Simulation summary

[DFT-r2SCAN] Cs2PtCl4IBr (I4mm): volume = 33.2 Å³ per atom
[DFT-HSE06] Y6WO12 (R-3), -1% uniaxial strain along [0001]: computed smallest direct gap = 4.712 eV, energy relative to the unstrained cell = 1.040 meV/atom, uniaxial stress, positive in tension = -2.311 GPa
[DFT-PBEsol] ZnGaAlS4 (I-4), +1.2% biaxial strain in the (001) plane: volume = 20.6 Å³ per atom
[HISS] EuPd3B (Pm-3m): density of states within about 0.2 eV of the Fermi level = 0.533 states/eV per atom, spin polarisation near the Fermi level = 9.90 %, elastic constant C11 = 137.4 GPa, elastic constant C12 = 114.1 GPa, elastic constant C44 = -14.21 GPa, largest spin moment on one atom = 6.974 μB
[DFT-r2SCAN] PbHfS3 (R3c), -2.4% biaxial strain in the (0001) plane: volume = 23.3 Å³ per atom [measured: unstrained PbHfS3 (Pnma): volume = 23.40 Å³/atom (diffraction)]
[DFT-PBEsol] ordered In0.75Al0.25Sb (Pmm2): volume = 33.2 Å³ per atom
[DFT (LDA)] C8Br8O2Te2 (P-1) (remark: doubtful: it includes the strain energy of another functional's geometry): formation energy = 0.06 eV per atom
[RPA@r2SCAN] PtPd2NiGe4 (Pm): formation energy = -0.38 eV per atom
[MACE-MPA-0 (machine-learned potential)] FeGaO4 (P2_1/c) (remark: not the ground state): volume = 10.3 Å³ per atom
[OFR2] YAgSi (P63/mmc): density of states within about 0.2 eV of the Fermi level = 0.356 states/eV per atom
[DFT-r2SCAN] ZrRh4Ga3 (R-3m), -2% biaxial strain in the (0001) plane: lattice constant a = 4.271 Å, lattice constant c = 21.76 Å, density = 10.32 g/cm³, mean distance to the nearest neighbour = 2.583 Å, shortest distance from Zr to its first shell of neighbours = 2.696 Å, longest distance from Zr to its first shell of neighbours = 3.063 Å
[LAK] WPt7 (I4/mmm): density of states within about 0.2 eV of the Fermi level = 0.896 states/eV per atom
[DFT-r2SCAN] URhSn (P-62m): formation energy = -0.65 eV per atom
[rVV10] W2N3 (P6_3/mmc): volume = 11.5 Å³ per atom
[DFT-r2SCAN] ordered Sc0.25Ga0.5Al0.25N (Pm): shortest distance from Ga to its first shell of neighbours = 1.919 Å, longest distance from Ga to its first shell of neighbours = 2.008 Å
[RS-DDH] Wadsley–Roth Nb12WO33, -1% biaxial strain in the (100) plane: computed band gap = 3.80 eV